DFT results

* PtSn2S5Se (P3m1, No. 156): DFT (LDA) (remark: doubtful: the gap is so narrow that the bands may be crossed or inverted) calculated bandgap 0.13 eV
* CrIrSe (Cmcm, No. 63), in the unit cell of CrIrTe: r²SCAN+D3(BJ) calculated bandgap 0.00 eV
* Ni2Ga2Al (P-3m1, No. 164): hybrid DFT (HSE06) calculated bandgap 0.00 eV
* IrAl5 (Pmmm, No. 47), +2.4% (010) biaxial strain, out-of-plane dimension fixed: hybrid DFT (HSE06) calculated bandgap 0.00 eV
* Zr2GeC (R-3m, No. 166): DFT-PBEsol calculated bandgap 0.00 eV
* ZnCd2Se3 (Cc, No. 9): DFT (r2SCAN) calculated bandgap 1.23 eV; vs expt.: ZnCd2Se3 (alloy, P63mc): band gap = 1.99 eV (295 K, photoluminescence)
* Sr7CaAs4 (R3m), on the lattice of Sr7CaP4: DFT (r2SCAN) calculated bandgap 0.00 eV
* ordered Mg0.5Zn0.5S0.25Te0.75 (Pmm2, No. 25), +3% [100] uniaxial strain, lateral dimensions fixed: HSEsol calculated bandgap 1.95 eV
* hexagonal lanthana (P-3m1, No. 164): LAK calculated bandgap 4.30 eV; vs expt.: band gap = 5.5 eV
* Ga3In2N4Sb (Cm, No. 8): HSE03 calculated bandgap 0.00 eV
* TiTaN (P4/nmm, No. 129): hybrid DFT (HSE06) calculated bandgap 0.00 eV
* PbHgSeTe (P3m1, No. 156): r²SCAN+rVV10 calculated bandgap 0.00 eV
* ordered Ti0.5Hf0.5S0.5Se1.5 (P3m1, No. 156), pressurized to 1.5 GPa: hybrid DFT (HSE06) (remark: doubtful) calculated bandgap 0.35 eV
* Al5As3O3 (Pmm2, No. 25): hybrid DFT (HSE06) calculated bandgap 0.62 eV
* NaIrS2 (R3m, No. 160): GW (G0W0 from r²SCAN) calculated bandgap 1.77 eV
* CsCl-type iron monosilicide, biaxial ε_∥ = +1%, (110) plane: DFT (LDA) calculated bandgap 0.00 eV; vs expt.: unstrained FeSi (B20, P213): band gap = 0.06 eV (approximate value)